Compound & Space group & System & expt. & Theory & Remark & Result \\
\hline
Hf3TiO8 & R-3m & at 16 GPa & - & GGA-PBEsol & - & m$_{e}$* 1.97 m_0 \\
BiMnO3 & R3 & - & BiMnO3 (monoclinic perovskite, C2): ordered moment 3.2 μB (for Mn, 20 K, neutron powder diffraction) & GGA-PBEsol & not the ground state & maximum site-projected spin moment 4.054 Bohr magnetons \\
LiCaBN$_{2}$ & I$\bar{4}$m2 & - & - & DFT-LDA & - & ΔE$_{f}$ -1.32 eV atom⁻¹ \\
InGa$_{6}$As$_{3}$Sb$_{4}$ & R3m & -3% biaxial strain in the (0001) plane, other dimensions held & - & GGA-PBEsol & - & E(ε) − E(0) 22.54 meV per atom; mean biaxial stress (tension positive) -4.664 GPa \\
Mn$_{3}$P & Cmcm & -1.6% uniaxial strain along [010] & unstrained Mn3P (I-4): volume 12.13 Å³/atom (diffraction) & MACE-MPA-0 (machine-learned potential) & - & cell volume per atom 11.5 Å³/atom \\
Mn$_{2}$Pd$_{3}$Al & P4mm & no spin & - & GGA-PBEsol & - & N(E) within ~0.4 eV of E$_{F}$ 1.407 states/eV per atom \\
MnRhAsO & Pmmn & spins 90° spiral & - & GGA-PBEsol & - & magnetic moment per atom 0.00 μ_B/atom \\
IrNi$_{8}$ & I4/mmm & - & - & r²SCAN & - & N(E) within ~0.2 eV of E$_{F}$ 1.106 states/eV per atom; spin polarization near E$_{F}$ -70.01 %; G$_{H}$ 110.0 GPa; E$_{VRH}$ 284.6 GPa; elastic stiffness coefficient c$_{11}$ 408.9 GPa; elastic stiffness coefficient c$_{12}$ 101.9 GPa \\